DFT results

When Al2O3 (C2/m) is measured, the volume is 9.37 Å³/atom (diffraction).
Q: What does SevenNet-0 (machine-learned potential) give for theta-Al2O3 (C2/m)?
A: The average volume per atom is 9.6 Å3/atom.

Q: What does GGA-PBE give for Ti<sub>2</sub>Mg<sub>4</sub>SiGeO<sub>12</sub> (R3)?
A: The orientationally averaged effective hole mass (harmonic average) is 1.640 mₑ, the polycrystalline shear modulus in the Voigt-Reuss-Hill approximation is 88.65 GPa, the Young's modulus (Voigt–Reuss–Hill average) is 226.2 GPa, the stiffness matrix element C11 is 331.6 GPa, the stiffness matrix element C12 is 137.8 GPa and the stiffness matrix element C13 is 79.78 GPa.

Q: What does GGA-PBEsol give for the (100) surface of TiMoN (Imma) (8.3 Å film)?
A: The γ<sub>surf</sub> is 2.22 J/m^2.

Task: estimate the r²SCAN result for the (10-10) face of ditantalum nitride (Ta<sub>2</sub>N) (P-3m1) (5.4 Å thick) (remark: doubtful: it includes the strain energy of another functional's geometry).
Answer: γ<sub>surf</sub> 3.20 J/m^2

Q: What does GGA-PBEsol give for Ga<sub>3</sub>ScO<sub>6</sub> (R3)?
A: The total (electronic + ionic) dielectric constant is 16.8.

Task: estimate the PBE+D3(BJ) result for a neutral S-on-Sn antisite (SSn) (site 2 of 4) in Sn<sub>2</sub>S<sub>3</sub>Se (P3m1) (36-atom host supercell).
Answer: mean outward relaxation of the nearest neighbours around the defect -0.089 angstrom and maximum host-atom displacement 0.139 angstrom

Q: What does PBE+D3(BJ) give for the (0 1 0) face of Zn<sub>2</sub>CdMgO<sub>4</sub> (Cm) (8.3 Å thick) (remark: doubtful: it includes the strain energy of another functional's geometry)?
A: The γ<sub>surf</sub> is 1.33 J/m^2.

Task: estimate the GGA-PBE result for AlGaSc<sub>2</sub>In<sub>2</sub>N<sub>6</sub> (Cm).
Answer: formation enthalpy -0.79 eV per atom

Task: estimate the GGA-PBEsol result for the (11-20) surface of MgAu2TiGe2 (R3m) (4.3 Å film).
Answer: electron affinity χ 4.35 eV

Task: estimate the PET-MAD-S 1.6 (machine-learned potential) result for SnSiC<sub>2</sub> (P-4m2).
Answer: max. Γ phonon freq. (computed cell) 749.0 cm-1 and ΔE<sub>mix</sub> vs. F-43m SnC and F-43m SiC 123.8 meV per atom

In the lab, CdTe (F-43m) shows a volume of 34.01 Å³/atom (diffraction).
Q: What does GGA-PBEsol give for rock-salt cadmium telluride?
A: The average volume per atom is 27.0 Å3/atom.

Task: estimate the LDA result for a neutral Sb vacancy (site 2 of 5) in In2Ga4AsSb5 (Pm) (24-atom cell, from the pure elements) (remark: doubtful: it includes the strain energy of another functional's geometry).
Answer: formation energy E<sub>f</sub> 2.89 eV

Q: What does GGA-PBE give for Fe<sub>4</sub>Cr<sub>3</sub>TiS<sub>8</sub> (P-3m1) (remark: not the ground state; doubtful)?
A: The average volume per atom is 14.7 Å3/atom.

In the lab, Li2PtGa (F-43m) shows a volume of 13.97 Å³/atom (diffraction).
Q: What does PET-MAD-S 1.6 (machine-learned potential) give for Li2PtGa (F-43m)?
A: The average volume per atom is 13.6 Å3/atom.

Q: What does GGA-PBEsol give for Ru substituting for Fe in Bi2FeAlO6 (R3) (1 in 4) (remark: not the ground state)?
A: The lattice parameter a is 5.486 angstrom, the c-axis lattice parameter is 13.48 angstrom, the doped-site bond distance d<sub>avg</sub>, averaged over the 6 nearest neighbours is 2.018 angstrom and the relative change in volume per atom is -0.147 %.

Task: estimate the GGA-PBEsol result for Sn<sub>2</sub>TiHfS<sub>8</sub> (C2/m).
Answer: formation enthalpy -0.97 eV per atom

Q: What does GGA-PBEsol give for the (1 1 0) face of CuNi (P4/nmm) (7.0 Å thick)?
A: The D(E) averaged from about 0.2 eV below to about 0.2 eV above E<sub>F</sub> is 1.128 states/eV per atom, the spin polarisation near the Fermi level is -64.50 % and the largest local spin magnetic moment μ<sub>spin</sub> is 0.539 μ_B.

Q: What does LAK give for Si3GeC2O2S2 (P1) (remark: doubtful: it includes the strain energy of another functional's geometry)?
A: The formation enthalpy is -0.78 eV per atom.

Task: estimate the r²SCAN result for Y substituting for La (site 2 of 2) in La3Al11 (C2/m) (1 in 6) (remark: doubtful: it includes the strain energy of another functional's geometry).
Answer: ΔE<sub>sub</sub> 0.22 eV

Q: What does GGA-PBEsol give for cesium hexafluorostannate (Cs<sub>2</sub>SnF<sub>6</sub>) (P-3m1)?
A: The lattice parameter a is 6.282 angstrom, the c-axis lattice parameter is 5.006 angstrom, the density ρ is 4.838 g cm⁻³, the ⟨d<sub>NN</sub>⟩ is 2.235 angstrom and the shortest interatomic distance is 1.985 angstrom.

Task: estimate the LDA result for PdPtGe<sub>2</sub> (P2<sub>1</sub>/m) (remark: doubtful: it includes the strain energy of another functional's geometry).
Answer: formation enthalpy -0.53 eV per atom

Q: What does PBE+D3(BJ) give for an As substitutional on S (AsS) (next to 3 Ta) in MoTaS<sub>4</sub> (P-6m2) (substituted fraction x = 1/16)?
A: The ΔE<sub>sub</sub> is 2.39 eV.

Task: estimate the GGA-PBE result for NiPtW (Imm2) (remark: doubtful: it includes the strain energy of another functional's geometry).
Answer: formation enthalpy -0.22 eV per atom

Q: What does GGA-PBEsol give for the (11-20) surface of HfWN2 (P-6m2) (5.8 Å film)?
A: The WF is 4.15 eV.

Q: What does HSE06@PBE give for the (1 1 0) face of HZO (HfZrO<sub>4</sub>) (I4<sub>1</sub>/a) (7.1 Å thick)?
A: The theoretical minimum direct band gap is 5.642 eV.

Task: estimate the vdW-DF-C09 result for a Ta substitutional on Ti (TaTi) in D019 trititanium aluminide (biaxial ε<sub>∥</sub> = -2.25% on (0001), doping level 1/18).
Answer: theoretical energy of the lowest unoccupied state relative to the highest occupied state 0.000 eV

Q: What does PET-OMat-S (machine-learned potential) give for the (1 0 0) face of argutite (germanium dioxide) (6.6 Å thick)?
A: The γ<sub>surf</sub> is 0.83 J/m^2.

Q: What does HSE06@PBE give for the (11-20) face of YLuO<sub>3</sub> (P3m1) (7.2 Å thick)?
A: The electron affinity χ is 1.51 eV.

Task: estimate the AM05 result for Pt<sub>2</sub>Ti<sub>2</sub>GeSi (R3m).
Answer: theoretical minimum direct band gap 1.207 eV

Q: What does HSE06@PBE give for a C substitutional on N (CN) (site 4 of 8) in GeSi<sub>2</sub>N<sub>4</sub> (Pm) (6.25% C doping)?
A: The theoretical largest energy gap near the Fermi level is 2.863 eV, the theoretical energy of the lowest unoccupied state relative to the highest occupied state is 1.967 eV, the total spin magnetic moment of the cell is 1 μ_B and the largest local spin magnetic moment μ<sub>spin</sub> is 0.234 μ_B.

Q: What does SevenNet-0 (machine-learned potential) give for the (1 1 0) face of beta-MnNi (6.1 Å thick)?
A: The γ<sub>surf</sub> is 1.50 J/m^2.

Q: What does r2SCAN+D3(BJ)-ATM give for the (1 0 0) face of Ti<sub>4</sub>O<sub>5</sub> (I4/m) (9.9 Å thick)?
A: The γ<sub>surf</sub> is 1.71 J/m^2.